Computed values

## K2CuAs [Cmcm]
the study of doping limits (r²SCAN, against HSE06's band edges) results
E$_{F}$ − E$_{V}$ at the p-type doping limit: -0.89 eV
n-type pinning energy below the CBM: 0.22 eV

## BeGaAlSiN4 [I-4]
r²SCAN results
formation energy per atom: -1.24 eV/atom

## tetragonal sodium magnesium aluminum telluride NaMg$_{2}$AlTe$_{4}$ [#111]
r²SCAN+rVV10 results
formation energy per atom: -0.86 eV/atom

## orthorhombic Mg$_{3}$In$_{2}$AlP$_{3}$Se$_{3}$ [#31]
derived from a search for surface states (r²SCAN+rVV10) results
semi-local surface gap normalised to the bulk value, E$_{g}$,surf/E$_{g}$,bulk: 98 %

## tetragonal zirconium titanium nitride ZrTi$_{4}$N$_{5}$ [#87]
GGA-PBEsol results
theoretical density: 5.95 g cm⁻³
energy relative to the most stable decomposition products: 47 meV/atom
Fermi-level density of states: 0.42 per eV per atom

## tetragonal magnesium zinc ruthenium oxide Mg$_{31}$Zn$_{8}$RuO$_{40}$ [#123]
r²SCAN results
average volume per atom: 9.4 Å^3/atom

## monoclinic scandium zirconium tungsten carbide Sc$_{6}$Zr$_{2}$WC$_{8}$ [#12]
r²SCAN results
calculated bandgap energy: 0.00 eV

## hexagonal hafnium antimonide Hf$_{5}$Sb$_{3}$ [#193], (10$\bar{1}$0)-oriented surface
r²SCAN results
work function φ: 4.20 eV

## orthorhombic AsP [#58]
r²SCAN+rVV10 results
calculated bandgap energy: 0.51 eV
experimental value: P0.5As0.5 (alloy, Cmce): band gap 0.26 eV (absorption edge from polarised infrared reflection)

## rhombohedral calcium hafnium nitride CaHf$_{3}$N$_{4}$ [#166]
r²SCAN results
average volume per atom: 12.2 Å^3/atom

## monoclinic potassium bismuth oxide K$_{3}$BiO [#12]
G0W0 with spin-orbit coupling results
calculated bandgap energy: 0.99 eV

## orthorhombic magnesium zinc oxide Mg$_{2}$ZnO$_{3}$ [#62]
r²SCAN+rVV10 results
formation energy per atom: -2.57 eV/atom